First-principles data

* Cr2Si3Ti3 (Cmcm, no. 63): r²SCAN formation energy -0.50 eV per atom
* ScNi2Al (Fm-3m): r²SCAN volume 13.5 Å³ per atom
* OSn2Ti6 (P-3m1, no. 164): r²SCAN shear modulus 34 GPa, Young's modulus 95 GPa
* BeLi4O3 (Cccm, no. 66): r²SCAN calculated least direct gap 6.12 eV
* Cs3GdSc2O6 (C2/m): HSE calculated least direct gap 3.78 eV, calculated band gap with spin-orbit coupling 3.56 eV
* La3O24ThW6 (P1, no. 1): HSEsol calculated band gap with spin-orbit coupling 2.18 eV, density 7.15 g/cm³, energy above competing phases 45 meV/atom
* Y2BiO2 (I4/mmm): r2SCAN+D4 density 6.96 g/cm³, energy above competing phases -65 meV/atom, states at Fermi level 0.12 per eV per atom
* K10Na8Ge16O (P1): HSE formation energy -0.26 eV per atom
* Cu2HgSeSnTe3 (Cm, no. 8): r2SCAN+rVV10 shear modulus 20 GPa, Young's modulus 54 GPa
* Cu3Mn2O6Ta (C2/m, no. 12): HSE calculated band gap 2.89 eV
* zirconium trisulfide (ZrS3) (P2_1/m, no. 11): r2SCAN+rVV10 formation energy -1.44 eV per atom; vs experiment: formation enthalpy -619.8 kJ/mol (powder, assessed value from Chemical Thermodynamics of Zirconium)
* AgCl6CuRe (P2_1, no. 4): r2SCAN+rVV10 formation energy -0.80 eV per atom
* InMo3Re3Te6Se2 (R3): HSE calculated band gap 1.14 eV
* C3N2OsRe10 (P3m1, no. 156): r²SCAN bulk modulus 422 GPa
* TiNbN2 (I41/amd): r²SCAN volume 10.1 Å³ per atom
* Mg7O48PtV16 (P-1, no. 2), (1 0 0) surface: r²SCAN (remark: may be polar) surface energy 0.94 J/m²
* AsIr2Th (P2_1/c, no. 14): r²SCAN formation energy -0.83 eV per atom
* B18C5N17 (I-4, no. 82): r²SCAN calculated band gap 0.00 eV
* LiLu2CuSe4 (Pm): r2SCAN+rVV10 binding energy of a hydrogen-like donor 74.8 meV, orbital radius of a hydrogen-like donor 7.7 Å, static permittivity that screens a point charge 12.8
* Ba15Cu8O48PdW8 (Pmm2, no. 25): r2SCAN+U shear modulus 59 GPa, Young's modulus 151 GPa
* BaC2N4Zn (I-42d, no. 122): HSE calculated band gap 5.05 eV
* Sr2IrO4 (I41/acd): r²SCAN elongation of the equilibrium shape 1, flatness of the equilibrium shape 1.37, share of the equilibrium shape on its main form of face 42 %, mean surface energy of the equilibrium shape 0.91 J/m², formation energy of a 5 nm particle -2.083 eV per atom, sphericity of the equilibrium shape 0.87
* Sr3Bi2Si3S12 (Ia-3d), (211) surface: r2SCAN+rVV10 (remark: may be polar) surface energy 0.74 J/m²
* GeHf2N (P6_3/mmc, no. 194), (20-21) surface: r²SCAN surface energy 1.62 J/m²
* Ni6RhZr2 (C2/m, no. 12): r²SCAN density 8.92 g/cm³, energy above competing phases 39 meV/atom, cohesive energy 5.38 eV/atom, states at Fermi level 0.91 per eV per atom
* KNaP2 (P2_12_12_1, no. 19), (1 0 1) surface: r²SCAN ionization energy 1.86 eV
* Hf3InNi4Sn3Ta (P-42m, no. 111), neutral missing nickel atom: r²SCAN change of the net moment by a vacancy 0.00 μB
* Au4C3Ti4 (R-3m, no. 166): r²SCAN formation energy -0.64 eV per atom
* Al3MnTa2 (P6_3/mmc, no. 194): r²SCAN root-mean-square Fermi velocity 2.52 10⁵ m/s, plasma frequency along a 2.04 eV, plasma frequency along b 2.04 eV, plasma frequency along c 2.57 eV
* As4CdHg (Pc, no. 7): the study of doping limits (r2SCAN+rVV10, against HSE06's band edges) p-type doping limit above the valence-band top -0.13 eV
* C4MoW3 (Imm2, no. 44): r²SCAN volume 10.4 Å³ per atom
* Fe3Te4 (C2/m, no. 12), (0 0 1) surface: r²SCAN work function 4.68 eV